Simulation summary

formula	space group	case	expt.	functional	remark	result
NiCuAl (100)	I4mm	slab thickness = 7.3 Å	-	DFT-PBE	-	theoretical band-gap energy 0.00 eV
CuPt-type InAlP2 (11-20)	-	slab thickness = 6.1 Å	-	DFT-PBEsol	-	electron affinity χ 4.86 eV
keatite (SiO2)	P43212	(001) surface, 9.1 Å film	SiO2 (amorphous): electron affinity = 0.9 eV (298 K)	DFT-PBEsol	-	electron affinity χ 4.71 eV
PbTiO3	I4/mcm	-	PbTiO3 (P4mm): volume = 12.68 Å³/atom (298 K, diffraction)	DFT-PBE	-	cell volume per atom 12.5 Å^3/atom
InGaPAs	Cm	-	-	DFT (r2SCAN)	-	theoretical maximum gap around the Fermi energy 0.514 eV; theoretical HOMO-LUMO gap 0.514 eV
TaW6Mo	P2/m	neutral Mo-on-Ta antisite, 32-atom cell, from the pure elements	-	DFT-PBE	doubtful: it includes the strain energy of another functional's geometry	defect formation energy 0.11 eV
In3PAs2	C2221	(110) surface, 17.1 Å film	-	TPSS	doubtful: it includes the strain energy of another functional's geometry	surface energy σ 0.66 J m⁻²
Si	-	neutral Li at an interstitial site (Li_{i}), supercell size: 54 atoms	undoped Si (diamond structure, Fd-3m): band gap = 1.12 eV	DFT-PBEsol	-	theoretical maximum gap around the Fermi energy 0.454 eV; theoretical HOMO-LUMO gap 0.000 eV
NiCu	C2/m	(001) surface, 16.8 Å film	-	DFT (LDA)	-	surface energy σ 2.39 J m⁻²
InGa2AlSb4	R3m	-	-	r2SCAN+rVV10	-	theoretical lowest direct band-gap energy E_dir 0.225 eV
Ga5P2As3	Imm2	-	-	DFT-PBEsol	-	formation energy per atom -0.34 eV atom⁻¹
Cd3Zn2Se4Te (010)	Cm	slab thickness = 8.6 Å	-	SCAN	doubtful: it includes the strain energy of another functional's geometry	surface energy σ 0.34 J m⁻²
HgZnS2	P3m1	P substituting for S (site 2 of 6), 1 in 18	-	DFT-PBE	-	lattice parameter a 4.021 Å; cell length c 20.06 Å; ⟨dNN⟩ (dopant site, 4-fold coordination) 2.422 Å; relative change in volume per atom -0.097 %
LiCrF4	P2/m	-	-	DFT-PBEsol	-	cell volume per atom 10.7 Å^3/atom
HfTiGe2	Amm2	-	-	DFT-PBEsol	-	cell volume per atom 17.0 Å^3/atom
hexagonal MoTe2	-	atomically thin sheet, 1 monolayer	-	r2SCAN+rVV10	-	formation energy per atom -0.22 eV atom⁻¹
TiH2	-	thin (101)-oriented layer, around 8 Å in thickness	-	DFT-PBEsol	-	lattice parameter a 3.177 Å; b-axis length 5.215 Å; geometric thickness (center to center of the outermost atoms) 6.634 Å
Nb4AsP3	Cc	S substituting for P (site 2 of 3), 1 in 12	-	DFT-PBE	-	lattice parameter a 9.552 Å; b-axis length 9.552 Å; cell length c 6.228 Å; ⟨dNN⟩ (dopant site, 6-fold coordination) 2.564 Å; relative change in volume per atom -0.164 %
ZrSSe	P3m1	atomically thin sheet, 2L	-	rev-vdW-DF2	-	mean nearest-neighbour distance 2.608 Å; geometric thickness (center to center of the outermost atoms) 9.062 Å; mean interlayer spacing ⟨d⟩ 6.021 Å
PtIn2	Fm-3m	Bi substitutional on In (Bi_{In}), 1 out of 16	-	DFT-PBE	-	lattice parameter a 6.499 Å; ⟨dNN⟩ (dopant site, 4-fold coordination) 2.863 Å; relative change in volume per atom 1.520 %
In2GaAlO6	P-6m2	neutral Al on the In site (Al_{In}), supercell size: 30 atoms	-	HSE06@PBE	-	theoretical maximum gap around the Fermi energy 3.420 eV; theoretical HOMO-LUMO gap 3.420 eV
Pd3PtS4	Fmmm	-	-	hybrid DFT (HSE06)	doubtful	theoretical band-gap energy 0.82 eV
Pr2O3	P-3m1	-	-	DFT-PBEsol	-	density of states within about 0.2 eV of the Fermi energy 2.182 states/eV per atom; spin polarisation near the Fermi level 100 %; maximum local spin moment 1.857 μB
CuAu-ordered Ga2PAs	P-4m2	neutral Ga vacancy (V_{Ga}), supercell size: 32 atoms	undoped GaP0.5As0.5 (alloy, F-43m): band gap = 2.05 eV	DFT-PBEsol	-	theoretical maximum gap around the Fermi energy 0.893 eV; theoretical HOMO-LUMO gap 0.000 eV